First-principles data

1. CdHgZn₂Se₄ in P3m1, trigonal, at 6 GPa: Stillinger-Weber (force field) volume 23 Å³ per atom
2. Nb2Ni3Co in R-3m: MACE-MPA-0 (machine-learned potential) volume 13 Å³ per atom
3. Ag₂CdSiSSe₃ in Cm, monoclinic: GGA-PBEsol lowest optical phonon at the zone centre (negative if imaginary) 29.07 cm⁻¹
4. InSbSe3 in Cm: BEEF-vdW volume 29 Å³ per atom
5. In₃Ga₂P₄As in Imm2, orthorhombic, -0.5% biaxial strain in the (001) plane: r2SCAN meta-GGA volume 24 Å³ per atom
6. LiYOS in P4/nmm, tetragonal: mTASK mean electron effective mass 0.49 electron masses
7. BeO₂ in Pa3̄, cubic: PET-OMat-S (machine-learned potential) (remark: without LO-TO splitting) highest zone-center phonon frequency 894 cm⁻¹
8. Sr₂AsBr in R3̄m, rhombohedral: GGA-PBEsol (remark: doubtful) mean electron effective mass 0.41 electron masses
9. Zn2SiO4 in I-42m, -0.5% uniaxial strain along [001]: mBEEF energy relative to the unstrained cell 0.080 meV/atom, uniaxial stress, positive in tension -0.150 GPa
10. Ca₄OS₃ in Pmn2₁, orthorhombic, +1.2% shear strain between [100] and [010]: HSE06 hybrid DFT mean distance to the nearest neighbour 2.436 Å, shortest distance from O to its first shell of neighbours 2.270 Å, longest distance from O to its first shell of neighbours 2.337 Å
11. CsRb₂MgBr₅ in Immm, orthorhombic, +1.5% biaxial strain in the (100) plane, other dimensions held: DD-r2SCANH+SOC computed smallest direct gap 6.773 eV
12. Sr₂Sc in R3̄m, rhombohedral: r2SCAN meta-GGA volume 42 Å³ per atom
13. BiGaF₆ in R3̄, rhombohedral: PET-OMAD-S (machine-learned potential) lowest optical phonon at the zone centre (negative if imaginary) 96.86 cm⁻¹
14. TaMoN₂ in Pmm2, orthorhombic: HISS+SOC volume 10 Å³ per atom
15. AuPdSn in P4/nmm, tetragonal, on the lattice of AuInSn: GGA-PBEsol (remark: doubtful: a control may not isolate what it is meant to, or may not be quite as described) resistivity times mean free path, ρλ (along c) 12.55 10⁻¹⁶ Ω m²
16. Ti₃CoIr₂Al₆ in Cmmm, orthorhombic, at 10 GPa: vdW-DF density of states within about 0.4 eV of the Fermi level 0.619 states/eV per atom
17. CsIrSe₂ in R3̄m, rhombohedral: GGA-PBEsol computed smallest direct gap 1.135 eV
18. Ti₃NbMoAl₃ in P4mm, tetragonal: r2SCAN meta-GGA computed band gap 0.0 eV
19. HfRu2B2 in I4/mmm, at 8 GPa: r2SCAN+SOC volume 12 Å³ per atom
20. W₃GeO₈ in Immm, orthorhombic: PET-OMAD-S (machine-learned potential) volume 11 Å³ per atom
21. rhombohedral Bi₂Te₃ in R3̄m, rhombohedral: DFT-LDA volume 33 Å³ per atom [expt.: volume 33.87 Å³/atom (diffraction)]
22. β-ErH₂, +1% biaxial strain in the (110) plane: GGA-PBEsol density 8.122 g/cm³, mean distance to the nearest neighbour 2.236 Å, shortest distance from H to its first shell of neighbours 2.236 Å, longest distance from H to its first shell of neighbours 2.245 Å, strain normal to the (110) plane -0.433 % [expt.: unstrained ErH2 (fluorite, Fm-3m): density 8.36 g/cm³]
23. SrCaAgAs in F4̄3m, cubic: GW (G0W0 from r2SCAN) computed band gap 0.3 eV
24. ScTaO₄ in I4̄m2, tetragonal, -0.75% uniaxial strain along [001]: OFR2 energy relative to the unstrained cell 0.371 meV/atom, uniaxial stress, positive in tension -0.975 GPa
25. SrLuAgSe₃ in Cmcm, orthorhombic: r2SCAN meta-GGA bulk modulus 51 GPa
26. In₃Ga₂Tl₂P₇ in R3m, rhombohedral: GGA-PBEsol shear modulus (Hill average) 33.24 GPa, Young's modulus (Hill average) 85.42 GPa, elastic constant C11 115.1 GPa, elastic constant C12 43.12 GPa, elastic constant C13 37.12 GPa, elastic constant C33 130.4 GPa
27. BaAu₂Zn₂ in I4/mmm, tetragonal: HSE06 hybrid DFT bulk modulus 57 GPa
28. InAuAs₂ in P2/m, monoclinic: DFT-LDA (remark: doubtful) mean Fermi velocity 6.471 10⁵ m/s
29. BaSrSnTe3 in C2/m: r2SCAN meta-GGA bulk modulus 29 GPa
30. Y2ScNa3O6 in C2/m: GGA-PBEsol (remark: doubtful) hole mass (harmonic mean over directions) 1.050 m_e
31. KYS2 in R-3m, -1% biaxial strain in the (11-20) plane: HSE06 hybrid DFT computed smallest direct gap 4.068 eV, energy relative to the unstrained cell 1.619 meV/atom, mean in-plane stress, positive in tension -1.014 GPa
32. Zn₂SSe in P4̄m2, tetragonal, at 1.5 GPa: DFT-LDA lowest optical phonon at the zone centre (negative if imaginary) 61.40 cm⁻¹